Calculations on triclinic Te4S5 [P1] with DFT-PBEsol yield a unit-cell parameter a of 6.492 Å, a lattice parameter b of 6.722 Å and a unit-cell edge length c of 6.753 Å.
Calculations on a (110) film of aluminum monophosphide (≈12-Å-thick layer) with DFT-PBE yield an E_vac − E_CBM of 4.50 eV.
With DFT (LDA), we obtain for monoclinic TiSnSe4 [P2/m] an atomic volume of 22.7 Å3/atom.
Calculations on a neutral S interstitial in GaS [R-3m] (under +2.4% of biaxial strain in the (0001) plane, 52-atom cell) with PBE+D3(BJ) yield a largest displacement of a host atom of 1.034 Å.
Calculations on the (110) cubic Li3Cd surface [Fm-3m] (slab thickness = 4.7 Å) with PBEsol+D3 yield a DOS within ~0.2 eV of E_F of 0.583 states/eV per atom.
Calculations on germanium incorporated on the aluminum sublattice (GeAl) (site 2 of 2) in tetragonal Ru2Ir2CuAl3 [I-4m2] (16.7% Ge-doped) with DFT-PBE (remark: doubtful) yield a DOS within ~0.4 eV of E_F of 0.660 states/eV per atom.
With HSE06@PBE, we obtain for a neutral Mg-on-Zn antisite in Mg3Zn2O5 [C2/m] (30-atom cell) a calculated largest energy gap near the Fermi level of 4.681 eV and a calculated E_gap (HOMO-LUMO) of 4.681 eV.
Calculations on C substituting for N in Hf3N2O3 [Cmcm] (25% C) with DFT-PBEsol (remark: doubtful) yield a M_tot per cell of 0.187 μ_B and a largest single-site spin moment (m_max) of 0.081 μ_B.
With DFT-PBEsol, we obtain for the (11-20) hexagonal PtAu surface [P-6m2] (slab thickness = 7.0 Å) an E_surf of 1.69 J/m2.
Calculations on zirconium incorporated on the titanium sublattice (ZrTi) in orthorhombic titanium monosilicide [Cmmm] (1 of 16 replaced) with DFT-PBE yield a DOS within ~0.4 eV of E_F of 0.621 states/eV per atom.
Calculations on a neutral N vacancy (site 5 of 6) in Sc2InAl3N6 [Amm2] (24-atom cell) with DFT-PBE yield a mean outward relaxation of the nearest neighbours around the defect of 0.003 Å and a largest displacement of a host atom of 0.674 Å.
Calculations on Sc2AlN3 [I4/mmm] with DFT (LDA) (remark: doubtful: it includes the strain energy of another functional's geometry) yield an enthalpy of formation of -2.04 eV per atom.
Calculations on B1 rubidium fluoride with DFT (LDA) yield an atomic volume of 20.4 Å3/atom. In experiments on it, the volume is 22.43 Å³/atom (diffraction).
Calculations on a (001) film of silver monochloride (thickness of about 11 Å, with substitution of the outermost Ag by Cu) with SCAN yield a calculated smallest valence-to-conduction band gap at the same k-point of 1.192 eV.
Calculations on the (001) surface of InI [Cmcm] (9.4 Å film) with DFT-PBE yield an E_vac − E_VBM of 5.24 eV.
With TPSS, we obtain for orthorhombic Pd3Au2Ag [Amm2] a DOS within ~0.4 eV of E_F of 0.573 states/eV per atom.
Calculations on the (11-20) rhombohedral InAlPAs surface [R3m] (slab thickness = 8.2 Å) with SevenNet-0 (machine-learned potential) yield an E_surf of 0.56 J/m2.
Calculations on a neutral tantalum vacancy (VTa) in trigonal TaMoN2 [P-3m1] (36-site supercell, all Δμ = 0 relative to the elemental phases) with DFT-PBE yield a formation energy of 1.28 eV.
Calculations on Ag [Fm-3m] with DFT-PBE yield a DOS within ~0.4 eV of E_F of 0.290 states/eV per atom, a direction-averaged ω_p of 8.981 eV and a bulk resistivity × MFP, directional mean of 8.677 10⁻¹⁶ Ω m². In experiments on it, the plasma energy is 9.1 eV (300 K, infrared Drude fit).
With spline MEAM (force field), we obtain for the (0001) omega-titanium surface (slab thickness = 15.8 Å) an E_surf of 1.98 J/m2. As measured, Ti (phase not stated) has a mean surface energy of 1.69 J/m² (at the melting point).
With DFT-r2SCAN, we obtain for gamma′-TaCo3 a DOS within ~0.2 eV of E_F of 0.681 states/eV per atom and an average band velocity magnitude at E_F of 3.090 10⁵ m/s.
Calculations on the (100) surface of C54 TiSi2 [Fddd] (7.1 Å film) with DFT-PBEsol yield a DOS within ~0.2 eV of E_F of 0.634 states/eV per atom.
With HSEsol, we obtain for orthorhombic barium titanium oxide (biaxially strained by +0.5% in the (001) plane) a calculated largest energy gap near the Fermi level of 3.808 eV and a calculated E_gap (HOMO-LUMO) of 3.808 eV. In the lab, unstrained BaTiO3 (perovskite, P4mm) shows a band gap of 3.3 eV (approximate).
Calculations on a neutral C vacancy (next to 6 Ta) in HfTa2C3 [P-3m1] (24-atom cell, from the pure elements) with MACE-MPA-0 (machine-learned potential) yield a formation energy of 0.82 eV.
Calculations on a sheet of Sn3PtS2Se6 with DFT-r2SCAN yield a mean NN distance of 2.546 Å, a distance between the outermost atomic planes of 3.227 Å, a unit-cell parameter a of 7.522 Å, a lattice parameter b of 13.02 Å, a mean nearest-neighbour (NN) distance of platinum for a coordination number of 6 of 2.492 Å and a mean nearest-neighbour (NN) distance of tin for a coordination number of 6 of 2.678 Å.
Calculations on oxygen incorporated on the nitrogen sublattice (ON) (site 5 of 6) in monoclinic Mo7CrN8 [Cm] (1 of 16 replaced) with DFT-PBE yield a substitutional energy of -1.38 eV.
With DFT-PBEsol, we obtain for nitrogen incorporated on the carbon sublattice (NC) in a sheet of YCI (25% N-doped) a DOS within ~0.4 eV of E_F of 0.182 states/eV per atom.
With GLLB-SC, we obtain for HfZrTi2S8 [P2] (remark: doubtful) a CBM effective mass of 0.76 m0.
Calculations on CrMoO6 [Pmc21] with DFT-PBEsol yield a density of 3.286 g/cc, a mean NN distance of 1.665 Å, a unit-cell parameter a of 6.281 Å, a lattice parameter b of 4.860 Å, a unit-cell edge length c of 8.077 Å and a mean nearest-neighbour (NN) distance of chromium for a coordination number of 6 of 2.200 Å.
With DFT-r2SCAN, we obtain for a neutral H interstitial in TaWN2 [Pmm2] (32-atom cell) a largest displacement of a host atom of 0.106 Å.
Calculations on a (110) film of cerium monotelluride (thickness of about 8 Å, with substitution of the outermost Ce by Y) with DFT (LDA) yield a DOS within ~0.2 eV of E_F of 2.119 states/eV per atom, a DOS spin polarization near E_F of 55.73 % and a largest single-site spin moment (m_max) of 0.773 μ_B.
With DFT (LDA), we obtain for CsRbPdCl6 [F-43m] an aggregate shear-wave velocity V_S of 1.706 km s⁻¹ and a θ_D from elastic constants of 192.8 K.